Computed values

| crystal | space group | expt. | method | result |
|---|---|---|---|---|
| VO2F | Cc | - | r²SCAN+U+rVV10 | V/N 11.6 Å3/atom |
| Mn4Fe5Co | P4mm | - | r2SCAN | V/N 12.6 Å3/atom |
| zinc-blende cadmium telluride | - | - | HSE06+D3 | net spin moment 0.00 Bohr magnetons per atom |
| NiReO4 | C2/m | - | r2SCAN | net spin moment 0.00 Bohr magnetons per atom |
| YFe4O6 | R-3m | - | r²SCAN+U | calculated density 4.23 g/cm³; energy relative to competing phases 153 meV per atom |
| RaSrI4 | P2_12_12_1 | - | HSEsol | computed E_g 4.67 eV |
| Ag2Ca(CO3)2 | R-3 | - | HSE06 | computed E_g 3.29 eV |
| cubic thorium oxide | - | shear modulus 97.2 GPa (single crystal, 298 K, Voigt-Reuss-Hill average of ultrasonic single-crystal constants), Young's modulus 240 GPa (cubic) | r2SCAN | shear modulus μ 94 GPa; elastic modulus 244 GPa |
| PTeCl | P6_3mc | - | r²SCAN+D4 | net spin moment 0.00 Bohr magnetons per atom |
| WReB2 | Amm2 | - | r2SCAN | computed E_g 0.00 eV |
| Mn2Co3Ge | Immm | - | r2SCAN | E_form -0.23 eV per atom |
| cesium dithionate | P6_3mc | - | HSE06 | computed E_g 7.05 eV |
| C54-titanium disilicide | - | shear modulus 116.9 GPa (single crystal, Hill average of Nakamura's measured elastic constants), Young's modulus 258.9 GPa (293 K) | PBE | shear modulus μ 112 GPa; elastic modulus 266 GPa |
| AlSb2Te2BrCl4 | C2/c | - | r²SCAN+rVV10 | E_form -1.04 eV per atom |
| ThCr2Si2-type SrRh2As2 | - | - | r2SCAN | net spin moment 0.00 Bohr magnetons per atom |
| iron(III) vanadate | I4_1md | - | PBE, unrelaxed | average altermagnetic spin splitting (PBE) 0.153 eV; maximal altermagnetic spin-splitting energy at the GGA-PBE level 0.77 eV; maximum local magnetic moment (PBE) 3.43 μ_B |
| CuAlCl4 | I-4 | CuAlCl4 (P-42c): optical gap 4.39 eV (powder, diffuse reflectance) | HSE06 | computed E_g 4.69 eV |
| Rh2CoSn | Fm-3m | Rh2CoSn (phase not stated): saturation moment per atom 0.412 μB (77 K, in 7 kOe) | PBE | site magnetic moment (max.) 1.88 μ_B; saturation magnetic polarisation J_s 0.47 T; unsigned degree of spin polarisation at E_F 66 %; magnetic energy difference ΔE = E_other − E_FM (lowest-energy other order) 30 meV per magnetic atom |
| LiBaF3 | Pm-3m | - | r2SCAN | E_form -3.80 eV per atom |
| LaOS | Cmce | band gap 2.56 eV (powder, diffuse reflectance) | HSE06 | computed E_g 2.44 eV |
| GdPtSi | Pnma | - | r2SCAN | calculated density 11.07 g/cm³; energy relative to competing phases 19 meV per atom; atomization energy per atom 6.00 eV per atom; D(E_F) 0.45 per eV per atom |
| ZrCuB | Pmmm | - | r2SCAN | shear modulus μ 97 GPa; elastic modulus 246 GPa |
| tolovkite (IrSbS) | P2_13 | density 10.45 g/cm³ (pyrite type, 298 K, ordered, X-ray density) | r2SCAN | calculated density 10.26 g/cm³; energy relative to competing phases -110 meV per atom; atomization energy per atom 4.80 eV per atom |
| silver(I) iodide | Fm-3m | AgI (phase not stated): cohesive energy 109 kcal/mol, or 2.36 eV per atom (four-coordinate structure) | AFQMC on cohesion (with the RPA's size correction) | E_coh (AFQMC) 2.46 eV per atom; fraction of the cohesive energy due to electron correlation 51 % |